DFT results

| Crystal | Symmetry | experiment | Theory | Volume [Å³ per atom] |
|---|---|---|---|---|
| Ti₃MoN₄ | Cmmm, #65 | - | DFT (r2SCAN) | 10 |
| natisite-type Na₂TiGeO₅ | - | volume 13.74 Å³/atom (diffraction) | DFT (r2SCAN) | 13 |
| ZnIn7W12O48 | P1 | - | DFT (r2SCAN) | 18 |
| BeScAlO₄ | Pnma, #62 | - | DFT (r2SCAN) | 9 |
| Bi₂OF₄ | C2/c, #15 | - | r2SCAN+rVV10 | 14 |
| PbNiO3 | R3c | - | r2SCAN+U | 12 |
| CsCe₂₄O₄₈ | C2/m, #12 | - | DFT (r2SCAN) | 15 |
| Ba6Sb2Te3 | R-3c | - | r2SCAN+rVV10 | 43 |
| InZrTe₂ | R3̄m, #166 | - | r2SCAN+rVV10 | 29 |
| Heusler ScNi₂Al | - | - | DFT (r2SCAN) | 14 |
| Nb₂O₅ | C2/c, #15 | Nb2O5 (I4/mmm): volume 14.29 Å³/atom (diffraction) | DFT (r2SCAN) | 14 |
| LaMoN₃ | R3c, #161 | - | DFT (r2SCAN) | 13 |